At the PET-OMAD-S (machine-learned potential) level, Ba2HfPbO6 [P4/mmm, no. 123] (external pressure of 2.5 GPa) shows a volume per atom of 14.8 Å^3/atom.

According to r2SCAN, lead zirconate titanate 50/50 (Pb2ZrTiO6) [I4mm, no. 107] has a volume per atom of 13.6 Å^3/atom.

At the PBE level, Ge3Si5C5Sn3 [R3m, no. 160] (+3% (0001) biaxial strain) shows a volume per atom of 17.5 Å^3/atom.

Experimentally, LuTaO4 (P2/c) has a volume of 11.92 Å³/atom (diffraction). At the LAK level, LuTaO4 [Cmmm] shows a volume per atom of 13.1 Å^3/atom.